First-principles data

When V9Nb2 (C2/m) (at 3 GPa) is calculated with GGA-PBEsol, the V/N is 13.6 Å³/atom. We ran LDA on CTe2 (carbon ditelluride) (Pbcn) and found that its direction-averaged hole mass m_h (harmonic mean) is 0.248 m₀. We ran GGA-PBEsol on trirutile iron tellurate and found that its D(E) averaged from about 0.4 eV below to about 0.4 eV above E_F is 0.515 states/eV per atom, its spin polarization near the Fermi level is -52.95 % and its max. atomic spin moment m_s is 1.138 μB. In the lab, it shows an ordered moment of 4.35 μB (for Fe, 3 K, neutron powder diffraction). We ran HSE on K2NaTa3O9 (P-3m1) (-2.4% biaxial strain in the (0001) plane) and found that its calculated electronic band gap is 3.57 eV. We ran MACE-MPA-0+D3(BJ) (machine-learned potential) on InAlO3 (R3c) (-3% biaxial strain in the (10-10) plane, other dimensions held) and found that its strain-induced change in total energy is 23.78 meV per atom and its average in-plane stress (tensile positive) is -13.10 GPa. We ran HSE on Sn4AsP3 (Pm-3m) and found that its calculated electronic band gap is 0.00 eV. When Cu6GaSb (Pmm2) is calculated with r²SCAN, the unit-cell edge length a is 4.210 Å, the unit cell dimension b is 5.487 Å, the lattice constant c is 4.609 Å, the D_calc is 8.932 g/cm^3, the nearest-neighbor distance averaged over all atoms is 2.579 Å and the shortest Sb–X distance (X in the first shell) is 2.686 Å. When Ca2Rh3P (R-3m) is calculated with PET-OMat-S (machine-learned potential), the lowest optical phonon frequency at Γ (imaginary shown as negative) is 51.40 cm-1.